Simulation summary

When SnSi3O8 in C2 is calculated with PBEsol, the average volume per atom is 15.6 Å3/atom.
We ran AM05 on NiZnO2 in P-4m2, No. 115 (remark: not the ground state) and found that its average DOS within approximately ±0.4 eV of the Fermi level is 0.803 states/eV per atom and its max. atomic spin moment ms is 1.062 μB.
We ran MEAM (force field) on rock-salt TiC ([001] axis strained by +2%, remaining dimensions unchanged) and found that its E_strain is 6.648 meV/atom and its uniaxial stress σ (positive in tension) is 9.587 GPa.
We ran SevenNet-0 (machine-learned potential) on KBiHf2O6 in Pmm2 (+1.5% uniaxial strain along [010]) and found that its average volume per atom is 14.5 Å3/atom.
When AgInCr2O8 in I-4, No. 82 (using the AgInMo2O8 cell parameters) is calculated with PBE (remark: doubtful), the average distance from each atom to its closest neighbor is 1.812 Å and the ⟨dNN⟩ (Cr site, 4-fold coordination) is 1.681 Å.
We ran PBEsol on Zn3As2 in Pn-3m, No. 224 (under 3 GPa pressure) and found that its average volume per atom is 19.1 Å3/atom. When Zn3As2 (Pn-3m) at ambient pressure is measured, the volume is 19.61 Å³/atom (diffraction).
We ran PBE+U on MgCdFeF6 in C2/c, No. 15 and found that its net magnetic moment μ is 0.44 μB per atom.
When HfLu in P-6m2, No. 187 is calculated with PBE, the density ρ is 11.69 g/cm^3, the average distance from each atom to its closest neighbor is 3.246 Å, the a is 3.328 Å, the c is 5.233 Å and the ⟨dNN⟩ (Lu site, 12-fold coordination) is 3.287 Å.
We ran SevenNet-0 (machine-learned potential) on B2NP in P3m1 (remark: doubtful: it includes the strain energy of another functional's geometry) and found that its E_form is -0.25 eV atom⁻¹.
We ran LDA on SnGe2SeTe2 in P3m1, No. 156 (remark: doubtful: it includes the strain energy of another functional's geometry) and found that its E_form is -0.21 eV atom⁻¹.
We ran r2SCAN on Cd5ZnS6 in Cm and found that its harmonic mean of the directional hole effective masses is 0.362 m_e.
We ran BLYP on ZrTiO4 in P2/c, No. 13 (biaxial ε∥ = +2%, (010) plane) and found that its CBM effective mass is 0.72 m_e.